Simulation summary

According to LDA, orthorhombic indium gallium aluminum phosphide InGa2Al2P5 (Imm2) has a unit cell dimension a of 3.887 Å, a unit-cell edge length b of 3.891 Å and a length of lattice vector c of 27.53 Å.
According to RPBE+D3, the (0 1 0) orthorhombic indium aluminum arsenide InAl2As3 surface (Imm2) (12.4 Å film) has a calculated minimum direct band gap of 1.340 eV.
In experiments on Pt3Sc (Pm-3m), the volume is 15.50 Å³/atom (diffraction). At the PBE level, L12 Pt3Sc (Pm-3m) shows a volume per atom of 16.0 Å^3/atom.
At the PBE+D3(BJ) level, a sheet of Sc2SeTe2 (R-3m) (1 layer) shows a mean nearest-neighbour (NN) spacing of 2.820 Å, a thickness t measured between outermost atomic centres of 6.675 Å and a unit cell dimension a of 3.949 Å.
At the LDA level, a vanadium atom occupying a titanium lattice site in tetragonal titanium nickel silicide TiNiSi (P4/nmm) (12.5% V) shows a DOS within ~0.4 eV of E_F of 0.674 states/eV per atom.
According to PBE, the V_Cl^0 defect in trigonal Na3ClI2 (P-3m1) (24-atom cell) (remark: doubtful: the moment doesn't fit the electron count, so bands are partly filled on this k-mesh) has a total spin moment m_s of the cell of 0.889 μB and a max. atomic spin moment m_s of 0.010 μB.
According to PBE+D3(BJ), the Sb_Se defect in trigonal Mo2S3Se (P-3m1) (1 in 6) (remark: doubtful) has a total spin moment m_s of the cell of 0.500 μB and a max. atomic spin moment m_s of 0.072 μB.
According to PBE, the Pb_Ga defect in rhombohedral indium gallium arsenide In3GaAs4 (R3m) (1 in 4) has a unit cell dimension a of 4.348 Å, a length of lattice vector c of 42.40 Å, a mean distance between the dopant and its 4 nearest neighbours of 2.813 Å and an atomic volume change ΔΩ/Ω_0 of 2.573 %.
At the rev-vdW-DF2 level, the F_i^0 defect in graphite (C) (P63/mmc) (36-atom cell) shows a largest host-atom relaxation distance of 0.224 Å.
According to BLYP, the (1 0 1) CuAl2-type FeZr2 surface (8.3 Å film) (remark: doubtful: it includes the strain energy of another functional's geometry) has a surface energy per unit area of 1.49 J/m^2.
At the PBEsol level, the V_S^0 defect (site 6 of 8) in monoclinic magnesium zinc sulfide Mg3Zn5S8 (Pm) (32-atom cell, from the pure elements) shows a formation enthalpy of 3.88 eV.
At the HSE06 level, the (11-20) surface of ZnInAlS4 (R3m) (9.9 Å film) shows a calculated band gap E_g of 2.29 eV.
At the PBE level, the Pb_Y defect in rhombohedral yttrium silver fluoride YAgF4 (R-3m) (1 in 4) shows a unit cell dimension a of 3.993 Å, a length of lattice vector c of 19.82 Å, a mean distance between the dopant and its 8 nearest neighbours of 2.517 Å and an atomic volume change ΔΩ/Ω_0 of -0.349 %.
According to PBE, the (11-20) surface of MnZnOTe (P3m1) (3.9 Å film) has a surface energy per unit area of -0.09 J/m^2.
According to PW91, the (1 0 0) orthorhombic Ge3Si2C surface (Imm2) (9.1 Å film) has an EA of 4.70 eV.
According to PBEsol, the Si_In defect in cubic molybdenum indium arsenide Mo6InAs (Pm-3) (1 in 4) has a unit cell dimension a of 4.958 Å, a mean distance between the dopant and its 12 nearest neighbours of 2.715 Å and an atomic volume change ΔΩ/Ω_0 of -1.499 %.
According to WC, the (0 0 1) bcc Fe surface (Im-3m) (5.6 Å film) has a total magnetic moment per atom of 2.63 μ_B/atom.
At the RPBE+D3 level, monoclinic gallium aluminum nitride GaAl3N4 (Cm) (remark: doubtful: it includes the strain energy of another functional's geometry) shows an enthalpy of formation of -1.07 eV atom⁻¹.
At the HSE06@PBE level, a free-standing 2D crystal of monoclinic SnGeSb4Te8 (Cm) (1 layer) (remark: doubtful) shows an ionisation energy of 4.66 eV.
According to PBE, the S_Se^0 defect in orthorhombic PdSeS (Pca21) (24-atom cell) (remark: doubtful) has a DOS within ~0.4 eV of E_F of 0.207 states/eV per atom.
At the r2SCAN+D3(BJ)-ATM level, Ge substituting for As (site 1 of 4) in NbMo3As4 (Pm) (under -1% of biaxial strain in the (001) plane (on the ordered crystal's own axes), 1 in 16) shows a DOS within ~0.4 eV of E_F of 0.525 states/eV per atom.
According to PET-OMat-S (machine-learned potential), the (0001) C40 TaSi2 surface (4.4 Å film) has a surface energy per unit area of 1.96 J/m^2.
Experimentally, ZnSe (P63mc) has a band gap of 2.83 eV (wurtzite, 300 K). At the PBEsol+D3(BJ) level, wurtzite ZnSe (P63mc) shows a calculated band gap E_g of 1.21 eV.
At the PBE level, the V_Ge^0 defect in hexagonal TiCs2Ge3O9 (P63/m) (30-atom cell, from the pure elements) shows a formation enthalpy of 10.18 eV.